## α-GeTe (R3m), (11-20) surface, 12.5 Å film
DFT (PBEsol) results
electron affinity χ: 4.15 eV
measured: GeTe (R3m): electron affinity 4.2 eV (2e+20 carriers per cm³, from Al-Al2O3-GeTe junction, tunnelling)

## AlAsGa$_{2}$Sb$_{2}$ (Imm2)
LAK results
remark: doubtful: it includes the strain energy of another functional's geometry
ΔH$_{f}$: -0.31 eV per atom

## AlLi$_{4}$O$_{6}$Ta(010) (Amm2), d$_{slab}$ = 10.3 Å
HSE06@PBE results
computed band gap: 5.23 eV

## IrNiRuSi$_{6}$(100) (Imm2), d$_{slab}$ = 5.8 Å
DFT (PBE) results
E$_{vac}$ − E$_{F}$: 4.88 eV

## BiSbTe3, neutral Bi-on-Sb antisite in a sheet, 20-atom cell
HSE06@PBE results
electron affinity χ: 4.22 eV

## B$_{4}$P$_{3}$Sb (P-43m)
DFT (PBE) results
remark: doubtful: it includes the strain energy of another functional's geometry
mixing enthalpy with respect to F-43m BP and F-43m BSb: 114.8 meV/atom

## In2PAs (P-4m2), neutral In vacancy, 32-atom cell
DFT (PBEsol) results
remark: doubtful: the moment doesn't fit the electron count, so bands are partly filled on this k-mesh
computed energy of the lowest unoccupied state relative to the highest occupied state: 0.000 eV

## InTe (Fm-3m), neutral In-on-Te antisite, 32-atom cell
DFT (PBEsol) results
average outward displacement of the defect's nearest neighbors: -0.056 Å
maximum atomic displacement in the host lattice: 0.056 Å

## Cu$_{3}$SSe$_{3}$V (R3m)
DFT (LDA) results
ΔH$_{f}$: -0.52 eV per atom

## S$_{2}$Zr(001) (P2$_{1}$/c), d$_{slab}$ = 12.4 Å
DFT (PBEsol) results
valence band maximum below the vacuum level: 5.44 eV
measured: S2Zr (P-3m1): ionisation energy 6.9 eV (single crystal, (001) face, photoemission threshold)

## AlSb, film with its surfaces parallel to the (11-20) planes, t ≈ 11 Å, outermost Sb atoms replaced with As
LAK results
electron affinity χ: 3.75 eV

## Hf2Se3Te (P3m1), As substituting for Se (site 2 of 3), 1 in 12
vdW-DF2 results
remark: doubtful: it includes the strain energy of another functional's geometry
ΔE$_{sub}$: 2.00 eV

## MoTaTe$_{4}$ (P-6m2), V$_{\mathrm{Te}}^{0}$ defect (next to 3 Mo), 24-atom simulation cell, with respect to the elemental phases
SevenNet-l3i5 (machine-learned potential) results
remark: doubtful: it includes the strain energy of another functional's geometry
formation enthalpy: 2.14 eV

## GeCO4 (Cc)
MACE-MPA-0 (machine-learned potential) results
Voigt–Reuss–Hill shear modulus: 23.45 GPa
isotropic Young's modulus in the Voigt–Reuss–Hill (VRH) scheme: 59.70 GPa
highest Gamma-point phonon wavenumber of the calculated cell: 1094 1/cm
isotropic Poisson ratio (VRH): 0.273
longitudinal sound speed in the polycrystalline material: 4.891 km/s
polycrystalline transverse sound velocity: 2.733 km/s

## GaSe (P-6m2)
PBE+D3(BJ) results
computed band gap: 0.79 eV
measured: band gap 2.0 eV (300 K)

## TiSiO4 (Cmmm)
DFT (LDA) results
cell volume per atom: 8.9 Å³ per atom